[r2SCAN+rVV10] Sc3AlO (scandium aluminum oxide) in Pm-3m: bulk modulus K = 112 GPa
[r2SCAN+U] Ta2VO6 (tantalum vanadium oxide) in Pbcn: largest site-resolved magnetic moment = 2.18 μ_B, saturation magnetization = 0.00 T, energy gain of the FM state over the most stable alternative spin configuration = -41 meV per magnetic atom
[HSE06] NaVCl6 (sodium vanadium chloride) in C2/c: calculated direct gap Eg^dir = 1.83 eV
[r2SCAN+U] VP2O7 in Fdd2: shear elastic modulus = 40 GPa, modulus of elasticity = 95 GPa
[r2SCAN+U] shcherbinaite (vanadium(V) oxide): formation enthalpy = -2.29 eV atom⁻¹ [lab value: formation enthalpy = -1551 kJ/mol (powder, 298 K, standard enthalpy quoted from the CRC Handbook)]
[r2SCAN] HgZnI4 in I41cd, temperature: 300: highest principal lattice thermal conductivity (LTC) at 300 K from an r2SCAN phonon BTE calculation = 0.18 W/mK, direction-averaged phonon thermal conductivity of the isotopically pure crystal at 300 K from the Boltzmann transport equation with r2SCAN = 0.15 W/mK, four-phonon scattering rate of heat-carrying phonons normalized to their total rate at 300 K (Boltzmann equation, r2SCAN functional) = 18.0 %, mean free path above which phonons carry half of the heat at 300 K (Boltzmann transport, r²SCAN) = 12.3 nm, κph,a (300 K, r2SCAN BTE) = 0.13 W/mK, lattice thermal conductivity along the b axis at 300 K (BTE, r2SCAN) = 0.13 W/mK
[r2SCAN] Zr3TiTa16N24 (zirconium titanium tantalum nitride) in C2/m, (11-3) facet: surface energy per unit area = 2.24 J/m²
[r2SCAN+U] VSi2O6 in C2/c (remark: the magnetic order is undecided): net magnetic moment μ = 0.11 μB per atom
[r2SCANh] SrRu2Rh2B4 in P-4: net magnetic moment μ = 0.00 μB per atom
[HSE06] MgAl2Te4 in P-42m: calculated direct gap Eg^dir = 2.38 eV
[r2SCAN] RhInP (rhodium indium phosphide) in F-43m: formation enthalpy = -0.23 eV atom⁻¹
[r2SCAN] LiCdIn2 intermetallic in P4/mmm, (212) facet: surface energy per unit area = 0.52 J/m²
[r2SCAN] CdBi2O (cadmium bismuth oxide) in P2/m: ρ_calc = 9.28 g/cm3, E_compound − E_competing phases = 79 meV/atom, cohesive energy = 2.67 eV atom⁻¹, N(EF) = 0.05 per eV per atom
[strained cells' levels (r2SCAN, without spin-orbit coupling)] Na2AuP (sodium gold phosphide) in Cmcm, temperature: 600, bands: hse06, carriers: electrons, doping: 19: electron deformation potential = 1.9 eV
[r2SCAN+rVV10] Na4CoGa3O8 (sodium cobalt gallium oxide) in R-3m: formation enthalpy = -1.98 eV atom⁻¹
[r2SCAN] Li3CaB6C6 in P-31m: formation enthalpy = -0.35 eV atom⁻¹